Simulation summary

GeO2 in P21/c, #14 by DFT-HSE06 -> lowest optical-branch frequency at the BZ center (negative for an imaginary mode) 28.60 1/cm
zircon-type ScVO4 in I41/amd, at 6 GPa by HISS -> theoretical smallest direct gap 5.106 eV; vs measured: ScVO4 (I41/amd) at ambient pressure: optical gap = 3.49 eV (77 K, lowest band of the luminescence excitation spectrum)
AgInSnTe4 in I-4, #82 by DFT-PBEsol -> electron effective mass 0.06 m_0
TiTa2C2 in Immm, #71 by HSEsol -> volume per atom 12.4 Å^3/atom
Rb2TeBr4I2 in C2/m, #12 by optB86b-vdW (remark: doubtful: it includes the strain energy of another functional's geometry) -> formation energy from the elements -1.27 eV atom⁻¹
Al5P3As2 in C2, #5 by GFN1-xTB (tight binding) (remark: without LO-TO splitting) -> maximum zone-center phonon frequency (no LO-TO splitting) 406 1/cm
Cu2AgZn in P4/mmm by DFT (LDA) -> electronic DOS in a window of about ±0.2 eV centered on the Fermi energy 0.278 states/eV per atom
Si in C2/m, #12, +3% equibiaxial strain in (001) by PET-OMAD-S (machine-learned potential) -> E_strained − E_unstrained 16.31 meV atom⁻¹, ⟨σ_∥⟩ (tension positive) 4.090 GPa